Nd2Te4O11 (C2/c): theory against experiment

Volume: measured: 15.18 Å³/atom (diffraction) | calculated: HSE06 15.69 Å³/atom; r2SCAN 15.49 Å³/atom